NaCl-type HoBi by PET-OMat-S (machine-learned potential) => volume 31.4 Å³ per atom [experimental value: volume = 30.20 Å³/atom (diffraction)]
AsSbCl3I3 (P3) by PBE+D3(BJ) => volume 34.6 Å³ per atom
Au2PbP2 (Cmcm) by DFT-LDA => volume 20.2 Å³ per atom [experimental value: volume = 20.64 Å³/atom (diffraction)]
ordered Si0.5Sn0.5 (Pmma) by GFN1-xTB (tight binding) => volume 26.9 Å³ per atom
rock-salt LiH by PET-OMAD-S (machine-learned potential) => volume 7.8 Å³ per atom [experimental value: volume = 8.16 Å³/atom (diffraction)]
In2NAs (P3m1) by MACE-MPA-0 (machine-learned potential) => volume 21.9 Å³ per atom
rock-salt NaF by PW91 => volume 12.8 Å³ per atom [experimental value: volume = 12.49 Å³/atom (341 K, diffraction)]
ordered BiSbS1.5Te1.5 (Cm) by DFT-LDA => volume 27.7 Å³ per atom